How well do first-principles methods describe Zr5Al4 (P63/mcm)?

### Lattice constant c
| source | value | notes |
|---|---|---|
| measured | 5.81 Å | - |
| measured | 5.775 Å | hexagonal Ti5Ga4-type, 300 K, powder XRD |
| r²SCAN | 5.792 Å | calculated |

### Lattice constant a
| source | value | notes |
|---|---|---|
| measured | 8.431 Å | hexagonal Ti5Ga4-type, 300 K, powder XRD |
| measured | 8.447 Å | - |
| r²SCAN | 8.436 Å | calculated |

### Formation energy
| source | value | notes |
|---|---|---|
| measured | -468 kJ/mol, or -0.5389 eV/atom | formation enthalpy, Knudsen effusion |
| r2SCAN+rVV10 | -0.454 eV/atom | calculated |
| GGA-PBEsol | -0.428 eV/atom | calculated |
| r2SCAN+D3(BJ)-ATM | -0.464 eV/atom | calculated |
| r²SCAN | -0.455 eV/atom | calculated |
| HSE | -0.479 eV/atom | calculated |
| PET-OMat-S (machine-learned potential) | -0.428 eV/atom | calculated |